First-principles data

| Crystal | Space group | Case | Functional | Remark | Result | measured |
|---|---|---|---|---|---|---|
| Ca1 Zn1 | Pm-3m | - | DFT (r2SCAN) | - | volume per atom 24 A^3/atom | - |
| B2 VRu | Pm-3m | - | hybrid DFT (HSE06) | - | volume per atom 13 A^3/atom | volume 13.50 Å³/atom (diffraction) |
| Cd2 Pb2 Se5 Sn1 | P-1 | at 4 GPa | SG4 | doubtful: the gap is so narrow that the bands may be inverted | hole effective mass mh* harmonically averaged over directions 0.316 m0 | - |
| ordered Hf0.5Ti1.5N | P4mm | +2.25% uniaxial strain along [001], other dimensions held | vdW-DF3-opt2 | - | density of states within about 0.2 eV of the Fermi energy 0.510 states/eV per atom | - |
| Rh4CuAl3 | R-3m | +1% uniaxial strain along [1-100] | DFT-PBEsol | - | density of states within about 0.2 eV of the Fermi energy 0.369 states/eV per atom; strain-induced change in total energy 1.044 meV/atom; σ (uniaxial, tension positive) 2.667 GPa | - |
| Hf1 Ni3 P4 Pd1 Ti2 | Pm | at 4 GPa | hybrid DFT (HSE06) | - | volume per atom 14 A^3/atom | - |
| Sb3Cl14Br | I4/m | on the lattice of P3Cl14Br | DFT-PBEsol | - | CBM effective mass 0.27 m0 | - |
| Al2 Ba3 Ga1 Ir3 Sr3 | Cm | -0.8% uniaxial strain along [010] | DFT (r2SCAN) | - | cell parameter a 7.525 Å; unit-cell edge length b 12.88 Å; unit cell dimension c 9.007 Å; ρ 5.436 g/cm³; mean distance to the closest neighbouring atom 2.890 Å; minimum first-shell distance around Al 2.480 Å | - |
| Al1 As3 B3 N1 | P3m1 | - | SCAN | - | density of states within about 0.2 eV of the Fermi energy 0.120 states/eV per atom | - |
| Mg4Zn3O7 | R-3m | R-3m order with 43% unlike pairs | MACE-MPA-0+D3(BJ) (machine-learned potential) | - | enthalpy of formation -2.3 eV atom⁻¹ | - |
| As2 Hf1 Mn2 | I4/mmm | - | DFT (r2SCAN) | - | K0 180 GPa | - |
| Cu2 La1 O4 Y1 | P-3m1 | - | hybrid DFT (HSE06) | - | calculated Eg (direct) 4.027 eV; G_Hill 32.00 GPa; E_VRH 87.93 GPa; second-order elastic constant C11 173.7 GPa; second-order elastic constant C12 70.47 GPa; second-order elastic constant C13 82.60 GPa | - |
| In1 P1 S6 Sn1 | R3 | - | LAK | - | hole effective mass mh* harmonically averaged over directions 0.744 m0 | - |
| TaRh | P4/mmm | - | hybrid DFT (HSE06) | - | calculated band gap 0.0 eV | TaRh (phase not stated): band gap 0 eV (a metal, no gap) |
| VPbO2 | R-3m | - | DFT-PBEsol | doubtful: the cell is unstable against strain in DFT | second-order elastic constant C11 147.5 GPa; second-order elastic constant C12 163.9 GPa; second-order elastic constant C13 75.51 GPa; second-order elastic constant C33 214.3 GPa; second-order elastic constant C44 10.02 GPa | - |
| CaIrFeGe2 | I-4m2 | - | DFT (r2SCAN) | - | magnetic moment 0.5 μB per atom | - |